Computed values

tetragonal AgHg2InTe4 (space group I-42m), Sb dopant on a Te site (SbTe), sublattice concentration 1/16
functional: r2SCAN+D3(BJ)
theoretical energy of the lowest unoccupied state relative to the highest occupied state: 0.000 eV

orthorhombic silicon diphosphide (space group Pnma), ultrathin sheet, layer count 3
functional: r2SCAN+rVV10
electron affinity: 4.26 eV

orthorhombic In7NP6 (space group Imm2), neutral antisite P on the In sublattice (PIn) (site 4 of 4), relative to the pure elements, supercell of 28 atoms
functional: vdW-DF-C09
remark: doubtful: it includes the strain energy of another functional's geometry
formation energy E_f: 1.41 eV

AuLaPtSi2, slab cut parallel to the (100) plane, roughly 11 angstroms thick, using the ordered phase's crystallographic axes, outermost gold atoms replaced by copper
functional: r²SCAN
workfunction: 4.00 eV

ReSeTe, Sb dopant on a Se site (SbSe) (site 1 of 2) in a sheet, sublattice concentration 1/12
functional: r²SCAN
a: 6.869 Å
b lattice parameter: 7.033 Å
thickness excluding van der Waals radii: 4.056 Å
mean dopant-site bond length (CN = 3): 2.693 Å
relative change in area per atom: 0.011 %

tetragonal CaCo4In6 (space group I-42m)
functional: SevenNet-0 (machine-learned potential)
C44: 23.94 GPa
Poisson's ratio (Voigt–Reuss–Hill average): 0.383
polycrystalline longitudinal sound velocity: 3.325 km s⁻¹
shear sound speed (polycrystalline): 1.446 km s⁻¹
Debye temperature derived from elastic moduli: 180.0 K

orthorhombic Nb2Ru5Ta (space group Pbam)
functional: HSE
DOS within ~0.4 eV of EF: 0.326 states/eV per atom

hexagonal AuInZr(11-20) surface (space group P6_3/mmc), film 7.2 angstroms in thickness
functional: HSE
theoretical E_gap: 0.00 eV

tetragonal CuPd2Sc (space group I4/mmm)
functional: r2SCAN+SOC
DOS within ~0.2 eV of EF: 0.303 states/eV per atom
average band velocity magnitude at EF: 6.756 10⁵ m/s

orthorhombic AlLa2Si (space group Amm2)
functional: HISS+SOC
DOS within ~0.2 eV of EF: 0.715 states/eV per atom
average band velocity magnitude at EF: 3.217 10⁵ m/s

rhombohedral C4Ta2WZr(11-20) surface (space group R3m), film 7.9 angstroms in thickness
functional: HSE
theoretical E_gap: 0.00 eV

monoclinic LuNaSSe (space group P2/m)
functional: HSEsol
theoretical E_gap: 2.84 eV

high-pressure orthorhombic iron tetraphosphide
functional: r²SCAN
E_f: -0.33 eV per atom

triclinic ordered Y2Ru3Si0.5Ge4.5 (space group P-1), small pair separation
functional: HSE12s
remark: doubtful: it includes the strain energy of another functional's geometry
E_int of the pair (< 0 for attraction): -0.012 eV

trigonal MgSeTe5Zn5 (space group P3m1), Au dopant on a Mg site (AuMg), sublattice concentration 1/4
functional: GGA-PBEsol
theoretical largest energy gap near the Fermi level: 1.206 eV
theoretical energy of the lowest unoccupied state relative to the highest occupied state: 0.000 eV

orthorhombic ordered Ga0.4Al0.6As0.6Sb0.4(100) surface (space group Imm2), film 6.2 angstroms in thickness
functional: DFT-LDA
remark: doubtful: it includes the strain energy of another functional's geometry
surface formation energy: 0.82 J/m2

monoclinic ordered Cd0.6Zn0.4S0.2Se0.8 (space group Cm), neutral Se interstitial (Se(i)), relative to the pure elements, supercell of 30 atoms
functional: GGA-PBEsol
formation energy E_f: 1.62 eV

tetragonal ordered LaSe0.8S0.2 (space group I4/mmm)
functional: r²SCAN
DOS within ~0.2 eV of EF: 0.577 states/eV per atom

triclinic MnSe4Sn (space group P-1)
functional: PBEsol+DMFT
theoretical E_gap: 0.00 eV

orthorhombic Ba2GaSe(100) surface (space group Cmcm), film 9.4 angstroms in thickness
functional: GGA-PBEsol
surface formation energy: 0.60 J/m2

tetragonal AgBaMg2Zn (space group I4mm)
functional: GGA-PBEsol
theoretical E_gap: 0.00 eV

tetragonal AlNaSe2 (space group I-42d)
functional: evGW0@r2SCAN
theoretical smallest valence-to-conduction band gap at the same k-point: 4.473 eV

tetragonal ordered In0.2Al0.8P(100) surface (space group I-4), film 8.8 angstroms in thickness
functional: HISS
electron affinity: 5.01 eV

tetragonal MoPd7(100) surface (space group I4/mmm), film 5.8 angstroms in thickness
functional: r2SCAN+SOC
DOS within ~0.2 eV of EF: 1.101 states/eV per atom

tetragonal Fe4ScSi2 (space group P4_2/mnm)
functional: r²SCAN
remark: doubtful: it relaxed to a cell whose proportions differ from the given one's by over 8%
DOS within ~0.4 eV of EF: 0.598 states/eV per atom
electron spin polarization in an energy window around EF: -23.02 %
maximum atom-resolved spin moment: 2.537 μ_B

W3Mo (space group P4/mmm), neutral W vacancy (next to 4 Mo and 4 W), 32-atom cell
functional: HSE
DOS within ~0.4 eV of EF: 0.393 states/eV per atom

monoclinic Ba2Br2CP2 (space group C2/m)
functional: PET-MAD-S 1.6 (machine-learned potential)
E_f: -1.37 eV per atom

monoclinic AuY (space group P2_1/m)
functional: PET-OMAD-S (machine-learned potential)
volume: 23.0 Å3/atom
experiment: AuY (Pm-3m): volume 22.54 Å³/atom (diffraction)

Co4PdSe8 (space group I-4m2), Zn substituting for Co, 1 in 8
functional: r²SCAN
a: 7.101 Å
lattice constant c: 10.06 Å
mean dopant-site bond length (CN = 6): 2.577 Å
ΔV/V (per-atom volumes): 2.169 %

rhombohedral CaCd2O6Te (space group R3)
functional: HSE
electron effective mass: 0.31 m_0

trigonal CoFe2(10-10) surface (space group P-3m1), film 13.7 angstroms in thickness
functional: r²SCAN
DOS within ~0.2 eV of EF: 0.425 states/eV per atom
electron spin polarization in an energy window around EF: -38.25 %
maximum atom-resolved spin moment: 3.133 μ_B

LaNi2Ga5 (space group Immm)
functional: r²SCAN
volumetric mass density: 7.470 g cm⁻³
nearest-neighbor distance averaged over all atoms: 2.446 Å
a: 4.021 Å
b lattice parameter: 6.901 Å
lattice constant c: 9.693 Å
average distance between Ni and its 7 nearest neighbours: 2.441 Å